At the r2SCAN+D3(BJ) level, SnNbS4 (P-6m2, No. 187) shows a mass per unit volume of 4.479 g/cm3, an average nearest-neighbour interatomic distance of 2.536 angstrom, a unit cell dimension a of 3.453 angstrom, a lattice parameter c of 12.20 angstrom and a mean bond length between the Nb site and its 6 nearest neighbours of 2.505 angstrom.
As measured, Mn2Zr (P63/mmc) has a = 5.039, c = 8.24 Å (hexagonal). According to DFT-PBEsol, C14 Mn2Zr has a mass per unit volume of 8.079 g/cm3, an average nearest-neighbour interatomic distance of 2.555 angstrom, a unit cell dimension a of 4.857 angstrom, a lattice parameter c of 8.092 angstrom and a mean bond length between the Zr site and its 16 nearest neighbours of 2.897 angstrom.
According to DFT-PBEsol, Ga4Sb3As (P-43m) (+1% uniaxial strain along [001]) has a mass per unit volume of 5.481 g/cm3, an average nearest-neighbour interatomic distance of 2.562 angstrom, a minimum distance from Sb to its nearest neighbors of 2.635 angstrom, a first-shell Sb bond distance (max.) of 2.637 angstrom and a strain averaged over the two transverse directions of -0.316 %.
According to DFT-PBEsol, GaB3N2As2 (Amm2, No. 38) has a mass per unit volume of 5.170 g/cm3, an average nearest-neighbour interatomic distance of 1.807 angstrom, a unit cell dimension a of 3.165 angstrom, a unit-cell edge length b of 6.239 angstrom, a lattice parameter c of 9.110 angstrom and a mean bond length between the As site and its 4 nearest neighbours of 2.084 angstrom.
At the DFT-PBEsol level, SnHfO4 (Cmmm, No. 65) shows a mass per unit volume of 8.122 g/cm3, an average nearest-neighbour interatomic distance of 2.073 angstrom, a unit cell dimension a of 6.774 angstrom, a unit-cell edge length b of 6.825 angstrom, a lattice parameter c of 3.195 angstrom and a mean bond length between the Hf site and its 6 nearest neighbours of 2.072 angstrom.
According to DFT-PBE, dichromium phosphide (Cr2P) (I4_1/amd, No. 141) (remark: doubtful) has a mass per unit volume of 5.892 g/cm3, an average nearest-neighbour interatomic distance of 2.353 angstrom, a unit cell dimension a of 4.565 angstrom, a lattice parameter c of 7.300 angstrom and a mean bond length between the Cr site and its 5 nearest neighbours of 2.357 angstrom.
According to DFT-PBEsol, ordered NaMnAs0.5P0.5 (P4mm, No. 99) (remark: not the ground state) has a mass per unit volume of 4.301 g/cm3, an average nearest-neighbour interatomic distance of 2.502 angstrom, a unit cell dimension a of 3.750 angstrom, a lattice parameter c of 7.185 angstrom and a mean bond length between the P site and its 4 nearest neighbours of 2.277 angstrom.
In experiments on Rb3Sb (P63/mmc), a = 6.28, c = 11.18 Å (powder, X-ray diffraction). In experiments on Rb3Sb (cubic), the density is 3.64 g/cm³ (X-ray density). At the DFT-r2SCAN level, hexagonal Rb3Sb (P63/mmc) shows a mass per unit volume of 3.176 g/cm3, an average nearest-neighbour interatomic distance of 3.713 angstrom, a unit cell dimension a of 6.370 angstrom, a lattice parameter c of 11.25 angstrom and an average distance from the Rb site to its first coordination shell of 4.037 angstrom.
According to DFT-r2SCAN, RuZr3N4 (P-6m2, No. 187) has a mass per unit volume of 7.718 g/cm3, an average nearest-neighbour interatomic distance of 2.250 angstrom, a unit cell dimension a of 3.158 angstrom, a lattice parameter c of 10.73 angstrom and a mean bond length between the Ru site and its 6 nearest neighbours of 2.236 angstrom.
According to DFT-r2SCAN, Cd2MgSe3 (Cmc2_1, No. 36) has a mass per unit volume of 4.809 g/cm3, an average nearest-neighbour interatomic distance of 2.601 angstrom, a unit cell dimension a of 4.303 angstrom, a unit-cell edge length b of 22.30 angstrom, a lattice parameter c of 6.995 angstrom and a mean bond length between the Se site and its 4 nearest neighbours of 2.630 angstrom.
At the DFT-PBEsol level, CrW2O9 (Cmmm, No. 65) shows a mass per unit volume of 5.461 g/cm3, an average nearest-neighbour interatomic distance of 1.850 angstrom, a unit cell dimension a of 7.381 angstrom, a unit-cell edge length b of 12.35 angstrom, a lattice parameter c of 3.762 angstrom and a mean bond length between the Cr site and its 6 nearest neighbours of 1.823 angstrom.
According to rVV10, SnTiSe4 (Pmn2_1, No. 31) has a mass per unit volume of 5.295 g/cm3 and an average nearest-neighbour interatomic distance of 2.632 angstrom.